Calculated properties

Q: What does HSE06 give for a sheet of ordered AsSbSe0.5Te2.5 [No. 6] (2-layer slab)?
A: The calculated band gap E_g is 0.62 eV.

Task: estimate the HSEsol result for chalcopyrite cadmium germanium diarsenide(110) surface (thickness t = 4.2 Å).
Answer: calculated band gap E_g 1.51 eV
In experiments on bulk CdGeAs2 (I-42d), the band gap is 0.57 eV.

Task: estimate the PBEsol result for IrCoSi2(100) surface [No. 4] (thickness t = 9.2 Å).
Answer: calculated band gap E_g 0.00 eV

Q: What does r²SCANh give for the (010) surface of Cs2AuCuO2 [C2/m] (8.7 Å film)?
A: The calculated band gap E_g is 1.71 eV.

Q: What does GLLB-SC give for ordered Cd0.5Zn0.5S0.5Se0.5(010) surface [No. 26] (thickness t = 14.1 Å)?
A: The calculated band gap E_g is 2.60 eV.
Measurements on Cd0.5Zn0.5S0.5Se0.5 (wurtzite, P63mc) find a band gap of 2.45 eV (film, 300 K, optical transmission).

Task: estimate the PBEsol result for HgAlInSe4 [C2].
Answer: calculated band gap E_g 0.89 eV

Task: estimate the r²SCAN+D3(BJ) result for a sheet of ZrTiSe3Te [Pm] (3 layers).
Answer: calculated band gap E_g 0.00 eV

Q: What does HSE06 give for ordered Sb2S0.5Te2.5 [No. 2] (remark: doubtful: the step to a band edge, which was taken from another method's bands, may not hold here)?
A: The calculated band gap E_g is 0.00 eV.

Task: estimate the PW91 result for a (10-10) film of elemental ruthenium (t ≈ 12 Å, outermost Ru atoms replaced with Co).
Answer: calculated band gap E_g 0.00 eV

Q: What does HSE06 give for a sheet of ordered Hf0.5Ti0.5S2 [No. 10] (3-layer slab)?
A: The calculated band gap E_g is 0.98 eV.

Q: What does PBEsol give for Sc4Pd3PtSb4 [No. 215]?
A: The calculated band gap E_g is 0.17 eV.

Task: estimate the PBE+D2 result for a sheet of VAsBr [P3m1] (2 layers).
Answer: calculated band gap E_g 0.00 eV

Q: What does r²SCAN+D3(BJ) give for a sheet of TiPBr [P3m1] (3 layers)?
A: The calculated band gap E_g is 0.44 eV.

Q: What does HSE06 give for rock-salt sodium bromide(110) surface (thickness t = 10.6 Å)?
A: The calculated band gap E_g is 4.72 eV.
As measured, bulk NaBr (rock-salt, Fm-3m) has a band gap of 7.5 eV (approximate).

Q: What does HSE06@PBE give for Al4N3F3 [No. 5]?
A: The calculated band gap E_g is 4.26 eV.

Q: What does PBE give for TaSiAs(100) surface [No. 129] (thickness t = 8.8 Å)?
A: The calculated band gap E_g is 0.00 eV.

Q: What does HSE06 give for zinc-blende Si0.5Ge0.5?
A: The calculated band gap E_g is 1.12 eV.
In experiments on Si0.5Ge0.5 (alloy, amorphous), the optical gap is 1.43 eV (film, hydrogenated a-Si,Ge:H, about 50 at.% Ge, magnetron sputtered, Tauc plot).

Q: What does r2SCAN give for hafnium(IV) silicate [No. 65]?
A: The calculated band gap E_g is 2.46 eV.
Measurements on HfSiO4 (amorphous) find a band gap of 6.0 eV.

Task: estimate the HSE06@PBE result for ordered InAl0.5Ga0.5O3 [No. 8].
Answer: calculated band gap E_g 3.51 eV

Q: What does HSE03 give for titanium disulphide [No. 29]?
A: The calculated band gap E_g is 0.89 eV.
Experimentally, TiS2 (CdI2 type, P-3m1) has a band gap of 0.3 eV (single crystal).

Q: What does HSE06@PBE give for Ca4As2Se [P-6m2]?
A: The calculated band gap E_g is 1.78 eV.

Q: What does HSE06@PBE give for a sheet of ordered GeS0.5Se0.5 [No. 11] (1L)?
A: The calculated band gap E_g is 1.81 eV.
Measurements on bulk GeS0.5Se0.5 (alloy, Pnma) find a band gap of 1.28 eV (optical absorption).

Q: What does LAK give for FeSi-type osmium monosilicide(001) surface (thickness t = 4.8 Å)?
A: The calculated band gap E_g is 0.00 eV.
When bulk OsSi (cubic, P213) is measured, the band gap is 0.34 eV.

Task: estimate the r2SCAN result for ordered Ba0.5Sr0.5TiO3 [No. 123].
Answer: calculated band gap E_g 2.21 eV
In the lab, Ba0.5Sr0.5TiO3 (alloy, Pm-3m) shows an optical gap of 3.2 eV (film, spin-coated at 8000 rpm on Si(100), annealed 850 C, reflectance Tauc plot).

Task: estimate the PBEsol result for La2NiPd3Zn3Ge3 [No. 156].
Answer: calculated band gap E_g 0.00 eV

Q: What does HSE06 give for BiSbTe3 [No. 160]?
A: The calculated band gap E_g is 0.32 eV.

Task: estimate the PBEsol result for Al2GaPAs2(100) surface [No. 44] (thickness t = 4.0 Å).
Answer: calculated band gap E_g 1.81 eV

Q: What does PBE give for YRuBi(110) surface [No. 216] (thickness t = 4.7 Å)?
A: The calculated band gap E_g is 0.00 eV.

Q: What does PBEsol give for beta-bismuth(III) fluoride?
A: The calculated band gap E_g is 4.52 eV.

Task: estimate the PBEsol result for ordered Si1.5Ge0.5C(100) surface [No. 44] (thickness t = 6.2 Å).
Answer: calculated band gap E_g 0.40 eV

Task: estimate the PBE+rVV10L result for TaMoN2(10-10) surface [No. 164] (thickness t = 5.0 Å).
Answer: calculated band gap E_g 0.00 eV

Q: What does PBE give for cubic boron monophosphide(110) surface (thickness t = 11.3 Å)?
A: The calculated band gap E_g is 0.25 eV.
Experiment gives bulk BP (zinc blende, F-43m) a band gap of 1.97 eV (single crystal, 298 K, indirect, electroluminescence).